DFT results

1. orthorhombic Ta3BN [Pnma]: PBEsol, Reuss's bound at 300 K Reuss bulk modulus at 300 K by PBEsol 292 GPa
2. monoclinic Fe7TiO12 [Cm]: r²SCAN+U formation energy -1.88 eV/atom
3. tetragonal LiBS2 (lithium metathioborate) [I-42d]: DFT-PBE magnetic moment 0.00 μB/atom
4. hexagonal Rb3V2Br9 [P63/mmc], u: 4.8, double counting: following, kelvin: 600: PBEsol+DMFT at 600 K with U = 4.8 eV, paramagnetic paramagnet's gap by DMFT 0.4 eV, paramagnet's largest lasting local moment along one axis by DMFT 2.1 μB, largest instantaneous local moment along one axis by DMFT 2.32 μB
5. Ca2ThMn4Si4 [I4mm]: DFT-r2SCAN largest atomic moment 3.56 μB, magnetisation 0.00 T, size of the spin polarisation at Fermi level 0.0 %, lead of parallel spins over the best other order -183 meV per magnetic atom
6. rhombohedral NaBO2 (sodium metaborate) [R-3c]: DFT-HSE06 calculated least direct gap 6.04 eV
7. TlPb2Br5 [I4/mcm]: DFT-PBE density 6.29 g/cm³, energy above competing phases 19 meV/atom, cohesive energy 2.76 eV/atom
8. hexagonal TiNbGa [P63/mmc]: DFT-r2SCAN formation energy -0.47 eV/atom
9. RbLuAlF7 [Cmcm]: DFT-r2SCAN formation energy -3.85 eV/atom
10. tetragonal KNa2BN2 [I4/mmm]: DFT-r2SCAN bulk modulus 48 GPa
11. tetragonal Rb2GeBr5Cl [I4mm]: HSE06+D3 formation energy -1.31 eV/atom
12. Li2MgGeO4 [Pc]: DFT-HSE06 calculated band gap 5.90 eV [measured: Li2MgGeO4 (orthorhombic Pmn2_1, Pmn21): band gap = 5.47 eV (powder, 300 K, diffuse reflectance spectroscopy)]
13. monoclinic TlAlF4 (thallium tetrafluoroaluminate) [C2/c]: DFT-r2SCAN magnetic moment 0.00 μB/atom
14. orthorhombic GdBO3 (gadolinium borate) [Pnma]: r²SCAN+rVV10 calculated band gap 4.45 eV
15. Ba2CoMnO6 [P63mc]: r²SCAN+U magnetic moment 0.00 μB/atom
16. orthorhombic Cu2OF2 [Fddd]: constrained RPA (on PBEsol's bands without spin) repulsion U in the frontier d bands by constrained RPA 3.3 eV, ratio U/W of the frontier d bands by constrained RPA 2.16, ratio of the cost of moving an electron between two ions to its orbitals' spread by hopping 2.46
17. orthorhombic CoIBr [I212121]: r²SCANh calculated least direct gap 3.12 eV, density 4.22 g/cm³
18. monoclinic Li3Ni4SnO8 [C2/m]: DFT-r2SCAN largest atomic moment 1.60 μB, magnetisation 0.24 T, size of the spin polarisation at Fermi level 100 %, lead of parallel spins over the best other order -83 meV per magnetic atom
19. orthorhombic Lu3Ni3Ga8 [Immm]: DFT-r2SCAN magnetic moment 0.00 μB/atom
20. orthorhombic Ba2Ge [Pnma]: DFT-PBE magnetic moment 0.00 μB/atom
21. monoclinic ordered RbAlSe1.5S0.5 [C2/c]: HSEsol volume 28.4 Å³/atom
22. tetragonal Sr2MgMn2P2O2 [I-4m2]: DFT-r2SCAN formation energy -1.69 eV/atom
23. monoclinic K4Ni3O7 [C2]: r²SCAN+U formation energy -1.21 eV/atom
24. monoclinic TiNb2O7 (titanium niobium oxide) [Cm]: DFT-r2SCAN formation energy -3.01 eV/atom